Calculated properties

With GGA-PBEsol, we obtain for NaLi2Sb (Fm-3m) a volume of 19 Å³/atom. With GGA-PBEsol, we obtain for rhombohedral Y3SeS2F3 (R32) a volume of 17 Å³/atom. With r²SCAN, we obtain for rhombohedral NdCsO2 (R-3m) (under an applied pressure of 2 GPa) a volume of 20 Å³/atom. When NdCsO2 (P63/mmc) at ambient pressure is measured, the volume is 20.03 Å³/atom (diffraction). With optB88-vdW, we obtain for Ba2SrCaSb2 (P-4m2) a volume of 40 Å³/atom. Calculations on wurtzite BP with GFN1-xTB (tight binding) yield a volume of 12 Å³/atom. In the lab, BP (F-43m) shows a volume of 11.68 Å³/atom (diffraction). With r²SCAN, we obtain for tetragonal Zn2LaMg2 (I4/mmm) a volume of 23 Å³/atom. Calculations on trigonal AlSiTe3 (P-31m) with LDA yield a volume of 28 Å³/atom. With GGA-PBEsol, we obtain for C15 Pt2Nd (remark: doubtful: the cell may not be fully relaxed) a volume of 19 Å³/atom. Experimentally, Pt2Nd (Fd-3m) has a volume of 18.98 Å³/atom (diffraction). With r²SCAN, we obtain for tetragonal AlNi2Pd (P4/mmm) (under an applied pressure of 2.5 GPa) a volume of 12 Å³/atom. With GGA-PBEsol, we obtain for monoclinic KSePS (Cc) a volume of 28 Å³/atom. With GFN1-xTB (tight binding), we obtain for tetragonal Al5As4Sb (I-4) (+0.8% uniaxial strain parallel to [001]) a volume of 22 Å³/atom. With r²SCAN, we obtain for monoclinic In3BNP3 (Cm) a volume of 20 Å³/atom. Calculations on Cu2ZnSiS4 (Pc) with PET-OMat-S (machine-learned potential) yield a volume of 18 Å³/atom. Measurements on Cu2ZnSiS4 (Pmn21) find a volume of 18.26 Å³/atom (296 K, diffraction). Calculations on trigonal Zn5MgS6 (P3m1) with PET-OMAD-S (machine-learned potential) yield a volume of 20 Å³/atom. With optB86b-vdW, we obtain for tetragonal Zn2ScSi (P4/mmm) a volume of 16 Å³/atom. With HISS, we obtain for rhombohedral HgMg6Se3Te4 (R3m) a volume of 31 Å³/atom.